Simulation summary

We ran WC on Au2CuGe4 (R-3m) and found that its calculated band gap is 0.00 eV.

When BaSrCa4P2As2 (I4mm) is calculated with MS2, the calculated band gap is 2.03 eV.

When rhombohedral ZnS$_2$C$_2$Se$_6$F$_6$ (R$\bar{3}$) (at 2 GPa) is calculated with HSE06+D3(BJ), the calculated band gap is 0.36 eV.

We ran HISS on WC-type molybdenum monocarbide (+3.6% [0001]/[11$\bar{2}$0] shear strain) and found that its calculated band gap is 0.00 eV. In experiments on unstrained MoC (NaCl type, Fm-3m), the band gap is 0 eV (a metal, no gap).

We ran HSE06 on monoclinic FePt$_2$Pd$_6$ (C2/m) (+4.5% [001]/[010] shear strain) and found that its calculated band gap is 0.00 eV.

We ran HSEsol on trigonal V$_2$Sn$_2$S$_3$Se$_5$ (P3m1) (FM state) and found that its calculated band gap is 0.00 eV.

When HfGa2 (Cmcm) is calculated with r2SCAN, the calculated band gap is 0.00 eV.

When orthorhombic Hf$_2$ZrGeO$_8$ (Cmmm) is calculated with evGW0@PBEsol, the calculated band gap is 4.40 eV.

When tetragonal CrAlF$_6$ (P4/mmm) (++− spin pattern) is calculated with HSE06, the calculated band gap is 5.09 eV.

We ran LDA on rhombohedral In$_3$Ga$_2$As$_2$Sb$_3$ (R3m) and found that its calculated band gap is 0.00 eV.

We ran PBEsol on trigonal TiW$_2$CrN$_4$ (P3m1) and found that its calculated band gap is 0.00 eV.

When orthorhombic Ga$_4$BPAs$_4$ (Imm2) is calculated with evGW0@r²SCAN, the calculated band gap is 0.96 eV.

We ran HSE06@PBE on Cs2SnF6 (Fm-3m) and found that its calculated band gap is 8.06 eV.

We ran PBEsol+DMFT on orthorhombic Li$_2$LaRh (Cmcm) and found that its calculated band gap is 0.00 eV.

When X2-yttrium monosilicate (C2/c) (-1% equibiaxial strain in (001)) is calculated with HSE06, the calculated band gap is 6.58 eV. Experimentally, unstrained Y2SiO5 (C2/c) has an optical gap of 6.69 eV (8 K).

When monoclinic Nb$_2$AlGa (C2/c) is calculated with r2SCAN, the calculated band gap is 0.00 eV.

When monoclinic Zr$_4$PSe$_5$ (C2/m) (+2.4% (001) biaxial strain, out-of-plane dimension fixed) is calculated with HSE06, the calculated band gap is 0.00 eV.

When monoclinic TaS$_2$ (tantalum disulphide) (P2$_1$/c) is calculated with HSE06 (remark: doubtful), the calculated band gap is 0.51 eV.

When rhombohedral Ga$_2$AlB$_2$As$_5$ (R3m) (R3m-ordered, unlike-pair fraction 10%) is calculated with HSE06, the calculated band gap is 0.89 eV.

We ran HLE17 on monoclinic In$_4$S$_2$Se$_3$Te (Pm) and found that its calculated band gap is 0.47 eV.

When triclinic Si$_3$H$_{10}$Cl$_2$N$_2$O$_4$ (P$\bar{1}$) is calculated with DD-RSH-CAM, the calculated band gap is 8.78 eV.

When cubic inverse perovskite Ca$_3$GeO (at 3 GPa) is calculated with HSE06, the calculated band gap is 0.46 eV. In the lab, Ca3GeO (Imma) at ambient pressure shows a band gap of 0.8 eV (powder, diffuse reflectance).

When triclinic C$_{15}$H$_{10}$O$_2$ (P$\bar{1}$) is calculated with HSE06+D3, the calculated band gap is 2.57 eV.

When hexagonal InAl$_2$C (P6$_3$/mmc) (at 4 GPa) is calculated with HSE06, the calculated band gap is 0.00 eV.